DFT results

According to DFT (r2SCAN), delafossite CuLaO₂ (uniaxial ε_[112̄0] = +3%, ε⊥ = 0) (remark: without LO-TO splitting) has a highest phonon wavenumber at q = 0 (without LO–TO splitting) of 636 1/cm. Experiment gives unstrained CuLaO2 (3-layer polytype, R-3m) a highest zone-centre phonon of 652 cm⁻¹ (powder, Raman). At the DFT (PBEsol) level, Na₃HF₂ in Immm (+0.8% uniaxial strain parallel to [001]) (remark: without LO-TO splitting) shows a highest phonon wavenumber at q = 0 (without LO–TO splitting) of 798 1/cm.